DFT results

| formula | symmetry | system | functional | remark | result | expt. |
|---|---|---|---|---|---|---|
| ScZrTi2P2 | I4mm, #107 | - | DFT-HSE06 | - | electronic density of states near the Fermi level (within about 0.2 eV) 0.502 states/eV per atom; Voigt–Reuss–Hill shear modulus 92.94 GPa; Young's modulus (Voigt–Reuss–Hill average) 230.2 GPa; elastic tensor component C11 226.9 GPa; elastic tensor component C12 129.2 GPa; elastic tensor component C13 77.53 GPa | - |
| WNbS2Se2 | R3m, #160 | - | SCAN+rVV10 | - | electronic density of states near the Fermi level (within about 0.2 eV) 0.455 states/eV per atom | - |
| AuAl | P213, #198 | on the lattice of PtAl | DFT-r2SCAN | - | electronic density of states near the Fermi level (within about 0.2 eV) 0.175 states/eV per atom | - |
| VWCu2 | Cmmm | - | rMS-RPBEl | - | electronic density of states near the Fermi level (within about 0.2 eV) 1.063 states/eV per atom; mean Fermi velocity ⟨v_F⟩ 3.166 10⁵ m/s | - |
| WPtCd | P4/nmm, #129 | +1.5% biaxial strain in the (001) plane | DFT-r2SCAN | - | electronic density of states near the Fermi level (within about 0.2 eV) 0.479 states/eV per atom; strain energy 9.139 meV per atom; avg. in-plane stress (+ = tension) 5.272 GPa | - |
| Ta3Sb | Pm-3m, #221 | - | DFT-PBEsol | doubtful | electronic density of states near the Fermi level (within about 0.2 eV) 0.295 states/eV per atom; mean Fermi velocity ⟨v_F⟩ 3.652 10⁵ m/s | - |
| CaZn2Al2 | P4/mmm, #123 | - | DFT-PBEsol | - | electronic density of states near the Fermi level (within about 0.2 eV) 0.291 states/eV per atom; Voigt–Reuss–Hill shear modulus 47.07 GPa; Young's modulus (Voigt–Reuss–Hill average) 114.8 GPa; elastic tensor component C11 132.0 GPa; elastic tensor component C12 20.75 GPa; elastic tensor component C13 47.84 GPa | - |
| MnCo3 | Pm-3m | - | DFT (LDA) | - | electronic density of states near the Fermi level (within about 0.2 eV) 1.357 states/eV per atom; mean Fermi velocity ⟨v_F⟩ 2.909 10⁵ m/s; spin polarisation of the electronic states near the Fermi level 38.64 %; maximum spin magnetic moment on a single atom 1.733 μ_B | Co0.75Mn0.25 (alloy, Fm-3m): ordered moment = 0.6 μB (for Co, average moment) |
| ScTe | P63/mmc, #194 | +1.6% biaxial strain in the (0001) plane, other dimensions held | DFT-HSE06 | - | electronic density of states near the Fermi level (within about 0.2 eV) 0.447 states/eV per atom; strain energy 5.739 meV per atom; avg. in-plane stress (+ = tension) 2.216 GPa | - |
| GeSn6C | P3m1, #156 | +2.4% biaxial strain in the (0001) plane | DFT (LDA) | - | electronic density of states near the Fermi level (within about 0.2 eV) 0.297 states/eV per atom | - |
| SrCaCdGa | F-43m, #216 | - | AM05 | - | electronic density of states near the Fermi level (within about 0.2 eV) 0.624 states/eV per atom; mean Fermi velocity ⟨v_F⟩ 6.119 10⁵ m/s | - |
| B2 CoGa | Pm-3m | +3% biaxial strain in the (111) plane, other dimensions held | LAK | - | electronic density of states near the Fermi level (within about 0.2 eV) 0.647 states/eV per atom; mean Fermi velocity ⟨v_F⟩ 2.234 10⁵ m/s; strain energy 29.25 meV per atom; avg. in-plane stress (+ = tension) 11.60 GPa | - |
| ZrHf2B6 | P6/mmm, #191 | - | r²SCAN+D3(BJ)-ATM | - | electronic density of states near the Fermi level (within about 0.2 eV) 0.091 states/eV per atom | - |
| LaCu2Ga3 | P6/mmm, #191 | +1.6% biaxial strain in the (10-10) plane, other dimensions held | DFT-r2SCAN | - | electronic density of states near the Fermi level (within about 0.2 eV) 0.287 states/eV per atom; strain energy 6.199 meV per atom; avg. in-plane stress (+ = tension) 3.408 GPa | - |
| SrPd2In | P63/mmc, #194 | - | WC | - | electronic density of states near the Fermi level (within about 0.2 eV) 0.485 states/eV per atom | - |
| Er2SbO2 | I4/mmm, #139 | on the lattice of La2SbO2 | LDA+U | - | electronic density of states near the Fermi level (within about 0.2 eV) 1.981 states/eV per atom; spin polarisation of the electronic states near the Fermi level -83.87 %; maximum spin magnetic moment on a single atom 2.619 μ_B | - |